Calculated properties

Rb2TeI2Cl4 (space group No. 2) by r²SCAN+rVV10 -> computed band gap Eg 1.98 eV
Cu3VTe3S (space group No. 160) by HSE -> computed band gap Eg 1.05 eV
KPdTlAs2 (space group No. 63) by HSE -> computed band gap Eg 0.40 eV
ilmenite cadmium titanium oxide by HSE -> computed band gap Eg 4.65 eV [experiment: CdTiO3 (R-3): band gap = 4.0 eV (film, 151.04 nm, UV-Vis transmission)]
1T-zirconium(IV) sulfide by G0W0 with spin-orbit coupling -> computed band gap Eg 2.16 eV [experiment: band gap = 1.82 eV]
(HF)2(NF3) (space group No. 8) by HSE -> computed band gap Eg 9.23 eV
In2Se3 (space group C2/m) by HSE -> computed band gap Eg 1.33 eV [experiment: In2Se3 (phase not stated): band gap = 1.3 eV]
CABB double perovskite by HSE -> computed band gap Eg 2.07 eV [experiment: band gap = 2.1 eV (double perovskite, indirect, approximate)]